{"compound": "Sr2RuSnO6", "space_group": "P4/mmm", "method": "PBEsol", "magnetic moment [μ_B/atom]": 0.00}
{"compound": "YSc5N6", "space_group": "P-3m1", "method": "MACE-MPA-0 (machine-learned potential)", "remark": "without LO-TO splitting", "highest optical phonon frequency at Γ [cm^-1]": 636}
{"compound": "ZrVH3", "space_group": "Cmcm", "method": "PBE", "unit-cell edge length a [Å]": 3.552, "lattice parameter b [Å]": 11.08, "length of lattice vector c [Å]": 4.496, "ρ_calc [g/cc]": 5.449, "average nearest-neighbour interatomic distance [Å]": 1.861}
{"compound": "NbMoS3Se", "system": "two-dimensional crystal, uniaxial Δa/a_0 = +1.5%, with a the shortest lattice vector", "method": "rev-vdW-DF2", "N(E) within ~0.2 eV of E_F [states/eV per atom]": 0.463}
{"compound": "Pb4SnS5", "space_group": "I4/mmm, tetragonal", "system": "under 4 GPa", "method": "PBE", "(V − V_0)/V_0 [%]": -6.547}
{"compound": "Ga2MnSi", "space_group": "Fm-3m, cubic", "system": "keeping the Ni2MnSi lattice", "method": "PET-OMat-S (machine-learned potential)", "second-order elastic constant C11 [GPa]": 29.94, "second-order elastic constant C12 [GPa]": 299.6, "second-order elastic constant C44 [GPa]": 65.33}
{"compound": "L21 TiNi2In", "method": "rev-vdW-DF2", "computed VBM–CBM gap [eV]": 0.00}
{"compound": "rock-salt NaF", "space_group": "Fm-3m, cubic", "system": "under 4 GPa", "experiment": "NaF (Fm-3m) at ambient pressure: band gap 11.5 eV", "method": "r2SCAN", "computed minimum direct band gap [eV]": 7.780}